Q: What does PBE give for B2AlN3 (I-4m2, #119)?
A: The volume per atom is 7.4 Å³/atom.

Task: estimate the SevenNet-0 (machine-learned potential) result for Ge2ScGa3S8 (C222, #21).
Answer: volume per atom 20.4 Å³/atom

Task: estimate the PBE result for ordered AuGa0.5Al1.5 (Pmmm, #47) (at 3 GPa).
Answer: volume per atom 18.7 Å³/atom

Q: What does PBE give for tetragonal GeO2?
A: The volume per atom is 9.8 Å³/atom.
As measured, it has a volume of 9.20 Å³/atom (diffraction).